Zn7Mn2O9 (Cm, No. 8) by r²SCAN+U => formation energy per atom -1.76 eV atom⁻¹
LiBe2AlF8 (C2/m, No. 12) by r2SCAN => calculated VBM–CBM gap 8.21 eV
Mg3Co8Ni12B6 (Fm-3m) by PBEsol => formation energy per atom -0.25 eV atom⁻¹
EuYF5 (P4/nbm, No. 125) by r²SCAN+U, with Eu²⁺ and U = 5 eV => energy position of the first unoccupied 4f state from r²SCAN+U 14.8 eV, highest filled 4f level in r2SCAN+U 3.8 eV
NaCdVO4 (Cmcm, No. 63) by HSE06 => calculated VBM–CBM gap 4.70 eV
Eu(PF6)F (R3, No. 146) by r²SCAN+rVV10 => formation energy per atom -3.24 eV atom⁻¹
Pb2LaC12F7 (P1, No. 1) by a learned potential, on a structure that the potential relaxed and DFT didn't => volume after relaxation with a machine-learning interatomic potential instead of DFT 12.04 A^3/atom, MLIP formation energy (MLIP-relaxed structure, no DFT relaxation) -1.389 eV atom⁻¹, energy relative to competing phases from a machine-learning potential, on a geometry optimized with the potential but not with DFT 65 meV/atom
Fe5Ti3O12 (P1) by r²SCAN+U => ρ_calc 4.88 g/cm3, energy above the convex hull of competing phases 12 meV/atom
Pr2Fe3Co6Si9 (I4/mmm, No. 139) by PBEsol => ρ_calc 6.92 g/cm3, DOS at E_F 0.47 per eV per atom
Li4CrMn2P3 (C2/m, No. 12), transition: Néel by r²SCAN linear response => magnon velocity from linear response 44.4 km s⁻¹
Ca3PBr3 (Pm-3m) by r²SCAN+rVV10 => V/N 28.4 A^3/atom
RbYS2 (R-3m, No. 166) by GW (G0W0 from r²SCAN) => calculated VBM–CBM gap 4.06 eV [experimental value: RbYS2 (R-3m): band gap = 4.04 eV (doped, band edge in photoluminescence excitation)]
YUS2 (R-3m, No. 166) by r2SCAN => V/N 21.5 A^3/atom
CaMgZnBi2 (P3m1) by r2SCAN => V/N 28.6 A^3/atom
MgFe4Ge2 (P42/mnm) by PBE => ρ_calc 6.76 g/cm3, energy above the convex hull of competing phases 89 meV/atom, energy of cohesion 4.14 eV atom⁻¹, DOS at E_F 1.09 per eV per atom
tin(II) iodide (C2/m, No. 12) by HSE06 => calculated VBM–CBM gap 2.17 eV [experimental value: band gap = 2.4 eV]